Simulation summary

Formula; Symmetry; System; Theory; Remark; Result; experiment
Ta5W2CN6; P3m1; -; optB86b-vdW; doubtful: it includes the strain energy of another functional's geometry; energy of formation -0.92 eV per atom; -
tetragonal Li2EuGeS4(100) surface; No. 121; 13.0 Å film; HSE06; -; calculated band gap 1.89 eV; bulk Li2EuGeS4 (I-42m): band gap = 2.54 eV